Calculated properties

Formula  Space group  System  Method  Remark  Result  observed
Cd3 Mg3 S4 Te2  P3m1  point defect Se_Te (next to 1 Cd and 3 Mg), 1 out of 8  GW (G0W0@r2SCAN)  -  calculated width of the largest electronic gap close to EF 0.980 eV; calculated electronic gap between occupied and empty levels 0.980 eV  -
Cu2 Na3 O6 Sb1  C2/m  -  r2SCAN+D4  not the ground state  calculated width of the largest electronic gap close to EF 1.110 eV; calculated electronic gap between occupied and empty levels 1.110 eV  -
MnCl4  P2/c  neutral Cl interstitial, 30-atom cell  DD-r2SCANH  -  calculated width of the largest electronic gap close to EF 1.699 eV; calculated electronic gap between occupied and empty levels 1.699 eV; total spin magnetic moment of the cell 19 μ_B; largest atomic spin magnetic moment 3.774 μ_B  -
CsKO  C2/m  neutral K interstitial, 36-atom cell  PBE0  doubtful  calculated width of the largest electronic gap close to EF 1.141 eV; total spin magnetic moment of the cell 1 μ_B  -
chalcopyrite AgGaS2  I-42d  point defect Ru_Ga, 1 out of 10  B3LYP  -  calculated width of the largest electronic gap close to EF 1.326 eV; calculated electronic gap between occupied and empty levels 1.326 eV; total spin magnetic moment of the cell 1 μ_B; largest atomic spin magnetic moment 0.638 μ_B  undoped AgGaS2 (I-42d): band gap = 2.73 eV
haradaite (SrVSi2O7)  -  point defect S_O (site 4 of 4), 1 out of 28  HSE12s  -  calculated width of the largest electronic gap close to EF 4.975 eV; calculated electronic gap between occupied and empty levels 4.975 eV; total spin magnetic moment of the cell 4 μ_B; largest atomic spin magnetic moment 0.818 μ_B  -
In2Al2As3Sb  Pmm2  -  r²SCAN  -  calculated width of the largest electronic gap close to EF 0.768 eV; calculated electronic gap between occupied and empty levels 0.768 eV  -
Ag1 O3 Ta1  R-3c  -  DD-PBE0  -  calculated width of the largest electronic gap close to EF 3.117 eV; calculated electronic gap between occupied and empty levels 3.117 eV  -